{"formula": "hexagonal ZnTe", "sg": "P6_3mc, no. 186", "case": "ε_biax = -1.5% in the (0001) plane", "xc": "DFT (r2SCAN)", "cell volume per atom [Å^3/atom]": 27.7, "lab value": "unstrained ZnTe (P63mc): volume = 27.59 Å³/atom (diffraction)"}
{"formula": "InGaSe2", "sg": "I222", "case": "+1.2% biaxial strain in the (001) plane", "xc": "DFT (r2SCAN)", "cell volume per atom [Å^3/atom]": 26.5}
{"formula": "Lu4HfO4Se4", "sg": "C2/m, no. 12", "xc": "DFT-PBEsol", "cell volume per atom [Å^3/atom]": 18.3}
{"formula": "Sr2CaMoO6", "sg": "Fm-3m, no. 225", "case": "under 3 GPa", "xc": "PET-OMat-S (machine-learned potential)", "cell volume per atom [Å^3/atom]": 14.1, "lab value": "Sr2CaMoO6 (P21/c) at ambient pressure: volume = 13.79 Å³/atom (diffraction)"}
{"formula": "Al2S3", "sg": "P-3m1, no. 164", "xc": "PBE+D3(BJ)", "cell volume per atom [Å^3/atom]": 18.1}
{"formula": "AgAu3O2", "sg": "R-3m, no. 166", "xc": "r²SCAN+rVV10", "cell volume per atom [Å^3/atom]": 17.4}
{"formula": "cubic CdF2", "xc": "DFT (LDA)", "cell volume per atom [Å^3/atom]": 12.4, "lab value": "volume = 13.03 Å³/atom (diffraction)"}
{"formula": "ordered Ga0.75In0.25Sb", "sg": "P3m1, no. 156", "xc": "DFT (r2SCAN)", "cell volume per atom [Å^3/atom]": 30.4}